Calculated properties

DFT-PBEsol gives spinel cadmium selenochromite [Fd-3m] a magnetic moment per atom of 0.86 Bohr magnetons per atom. In the lab, CdCr2Se4 (Fd-3m) shows a saturation moment per atom of 0.8571 μB (powder, SQUID magnetometry at low temperature).
DFT-PBEsol predicts that monoclinic CsCrP2Se7 [C2] (uniaxial strain ∥ [100]: +0.5%) has a magnetic moment per atom of 0.27 Bohr magnetons per atom.